{"formula": "Ti3Ni3Ga2B", "sg": "Amm2", "case": "under biaxial strain of +1% in the (001) plane", "xc": "PBEsol", "volume per atom [Å³/atom]": 12.7}
{"formula": "VMo2S3Se3", "sg": "P3m1", "xc": "PBE+D3(BJ)", "volume per atom [Å³/atom]": 18.1}
{"formula": "silicon dioxide (SiO2)", "sg": "Ima2", "xc": "PET-MAD-S 1.6+D3(BJ) (machine-learned potential)", "volume per atom [Å³/atom]": 17.5, "observed": "SiO2 (P3121): volume 12.62 Å³/atom (diffraction)"}
{"formula": "CsRbO", "sg": "F-43m", "case": "under biaxial strain of -1% in the (001) plane", "xc": "PBEsol", "volume per atom [Å³/atom]": 26.8}
{"formula": "Al2GaP2As", "sg": "P3m1", "case": "+3% biaxial strain in the (10-10) plane", "xc": "GFN1-xTB (tight binding)", "volume per atom [Å³/atom]": 22.8}
{"formula": "Ag3In3Au2", "sg": "Pmm2", "case": "external pressure of 4 GPa", "xc": "LAK", "volume per atom [Å³/atom]": 20.2}
{"formula": "ZnTeO4", "sg": "P2/c", "xc": "PBE", "volume per atom [Å³/atom]": 11.7}
{"formula": "γ-silicon nitride", "sg": "Fd-3m", "case": "external pressure of 6 GPa", "xc": "PBEsol", "volume per atom [Å³/atom]": 8.1, "observed": "Si3N4 (P63/m) at ambient pressure: volume 10.40 Å³/atom (295 K, diffraction)"}
{"formula": "YIn2N3", "sg": "Immm", "xc": "PBE", "volume per atom [Å³/atom]": 13.8}
{"formula": "Ba6CN2Te", "sg": "P-6m2", "xc": "PBE", "volume per atom [Å³/atom]": 31.4}
{"formula": "VNbCN", "sg": "P3m1", "case": "under biaxial strain of +1.5% in the (0001) plane", "xc": "SCAN", "volume per atom [Å³/atom]": 10.0}
{"formula": "TaNb2VN4", "sg": "R3m", "xc": "PBE", "volume per atom [Å³/atom]": 10.3}
{"formula": "Sr2Mn17C3", "sg": "R-3m", "xc": "PBE", "volume per atom [Å³/atom]": 12.5}
{"formula": "GeBiSbTe4", "sg": "C2/m", "case": "-0.5% biaxial strain in the (010) plane", "xc": "PBEsol", "volume per atom [Å³/atom]": 29.4}
{"formula": "ZnB2CSi", "sg": "Pmn21", "xc": "PET-OMat-S (machine-learned potential)", "remark": "doubtful: it relaxed to a cell whose proportions differ from the given one's by over 8%", "volume per atom [Å³/atom]": 12.8}
{"formula": "In3AlSb4", "sg": "Pmm2", "xc": "RPBE", "volume per atom [Å³/atom]": 36.1}